We ran LDA on β-mercury(II) sulfide in #216 and found that its average volume per atom is 25 Å³/atom. As measured, it has a volume of 25.05 Å³/atom (diffraction).
When a 2D sheet of Mo2S3Se (+1% in-plane biaxial strain) is calculated with HSE06 (remark: doubtful), the EA is 4.4 eV.
When CoNiO2 in #166 (-2.4% isotropic strain within the (0001) plane) is calculated with PBE, the cell length a is 2.842 Å, the c-axis lattice parameter is 15.55 Å, the mass per unit volume is 6.852 g/cm³, the average nearest-neighbor distance ⟨dNN⟩ is 2.083 Å, the shortest center-to-vertex distance in the Co coordination polyhedron is 2.107 Å and the distance from Co to its farthest first-shell neighbor is 2.107 Å.
We ran HSEsol on Cu2CdSnO4 in C2/m and found that its calculated smallest direct gap is 1.757 eV.
We ran HSE06@PBE on CsTlF3 in Fm-3m and found that its calculated smallest direct gap is 3.847 eV.
When In2Ga3P5 in C2 is calculated with vdW-DF, the directionally averaged hole effective mass (harmonic mean) is 0.124 m_0.
When AgInHf2O6 in P4/mmm is calculated with PBE (remark: doubtful), the density of states within about 0.2 eV of the Fermi energy is 0.152 states/eV per atom.
When Li4O10Si2TiZr in #99 (+2.4% isotropic strain within the (001) plane) is calculated with rigid-ion Morse (force field), the average volume per atom is 11 Å³/atom.